DFT results

B1 gadolinium nitride by RPBE => mean atomic volume 15.8 Å³/atom; vs measured: volume 15.62 Å³/atom (diffraction)
EuF3 in Pnma by DFT (LDA) => formation energy -3.95 eV per atom; vs measured: formation enthalpy -1571 kJ/mol (298 K)